First-principles data

CrAl5 (P6_322), ε_biax = -1.5% in the (0001) plane
functional: MACE-MPA-0 (machine-learned potential)
average volume per atom: 14.4 A^3/atom

Sb2S3, freestanding sheet
functional: DFT-LDA
frequency of the lowest Γ-point optical mode (negative values denote imaginary frequencies): 61.25 1/cm

Al2PSb (P-4m2), on the lattice of Al2AsSb
functional: DFT (PBE)
calculated energy gap: 0.62 eV

3R-MoS2, ε_biax = +0.75% in the (0001) plane
functional: GW (G0W0@PBE)
calculated Eg (direct): 2.202 eV

ordered AlP0.5As0.5 (R3m)
functional: GFN1-xTB (tight binding)
remark: without LO-TO splitting
highest-frequency Γ mode without LO–TO splitting: 419 1/cm

BaSrTi2O6 (Amm2)
functional: CHGNet 0.3.0+D3(BJ) (machine-learned potential)
average volume per atom: 12.6 A^3/atom

ordered HgSe0.4Te0.6 (Cm)
functional: Stillinger-Weber (force field)
average volume per atom: 31.4 A^3/atom

ZrNbN2 (P4/mmm)
functional: DFT (PBE)
remark: doubtful: it includes the strain energy of another functional's geometry
formation energy from the elements: -1.36 eV atom⁻¹

ZrN (P63/mmc), -1% uniaxial strain along [1-100]
functional: SevenNet-l3i5 (machine-learned potential)
energy relative to the unstrained structure: 1.307 meV per atom
longitudinal stress in uniaxial tension (+) or compression (−): -3.415 GPa

Sb2Te3 (R-3m)
functional: PBE+D3(BJ)
average volume per atom: 31.5 A^3/atom
experimental value: volume = 31.97 Å³/atom (302 K, diffraction)

HfTa2W2Cr (C2/m)
functional: PET-OMat-S (machine-learned potential)
frequency of the lowest Γ-point optical mode (negative values denote imaginary frequencies): 85.23 1/cm

SnCdTe2 (R3m), +4.5% [1-100]/[11-20] shear strain
functional: PBE+D3(BJ)
energy relative to the unstrained structure: 2.683 meV per atom
shear stress τ: 0.549 GPa

Fe4Co3Pt (P4/mmm), ε_biax = +2% in the (100) plane
functional: DFT (PBE)
c lattice constant: 2.937 Å
volumetric mass density: 10.03 g/cm3
average nearest-neighbor distance: 2.479 Å
min. Pt–1NN distance: 2.609 Å
largest Pt–ligand distance in the first coordination shell: 2.968 Å
strain perpendicular to the (100) plane: -2.813 %

2H-ZnS
functional: PW91+U
average high-frequency dielectric constant: 5.451
n_avg (long-wavelength limit, mean over directions): 2.335
birefringence (ne − no): 0.022
experimental value: ZnS (cubic, F-43m): electronic permittivity = 5.13; ZnS (phase not stated): refractive index = 2.4 (Ag-activated); ZnS (wurtzite, P63mc): size of the birefringence = 0.02

LaCrZnAl3 (Pmma)
functional: DFT (PBE)
magnetization M: 0.38 μ_B/atom

YCoNi4 (Cmmm)
functional: DFT (PBE)
electronic DOS in a window of about ±0.2 eV centered on the Fermi energy: 1.117 states/eV per atom
electron spin polarization in an energy window around EF: -61.57 %
maximum site-projected spin moment: 1.493 μ_B